Computed values

When Ga_Sn in tetragonal ordered Sn₀.₅Ge₀.₅Se₂ (space group I4̄) (1 in 5) is calculated with PET-OMat-S (machine-learned potential), the substitution energy is -0.1 eV.
When a sheet of orthorhombic MoReS₄ (space group Pmmn) (4 layers) is calculated with PBE+D3(BJ), the mean nearest-neighbour distance is 2.386 Å, the vertical distance between the top and bottom atoms is 21.36 Å and the average interlayer distance d is 6.023 Å.
When ZrTiTe4 (space group C2/m) is calculated with LDA, the atomic volume is 27 A^3/atom.
We ran r2SCAN on fluorite-type TiH₂ and found that its ΔEf is -0.5 eV per atom. Measurements on TiH2 (Fm-3m) find a formation enthalpy of -144.4 kJ/mol (powder, experimental value quoted from a compilation).
We ran PBEsol on the A-type Y₂O₃(112̄0) surface (7.3 Å film) (remark: doubtful: it includes the strain energy of another functional's geometry) and found that its specific surface energy is 1.5 J/m2. Measurements on Y2O3 (cubic, Ia-3) find a mean surface energy of 1.66 J/m² (surface enthalpy).
We ran PBEsol on monoclinic Sc₄In₂GaAlN₈ (space group Cm) and found that its ΔEf is -1.1 eV per atom.
When the tetragonal Ga₃Al₂As₃Sb₂(100) surface (space group I4̄m2) (4.2 Å film) is calculated with PBE, the electron affinity (EA) is 4.0 eV.
We ran r2SCAN on neutral Si_V in tetragonal ScVSi₂S₂ (space group P4mm) (24-atom cell, from the pure elements) (remark: doubtful: it includes the strain energy of another functional's geometry) and found that its defect formation energy is 3.0 eV.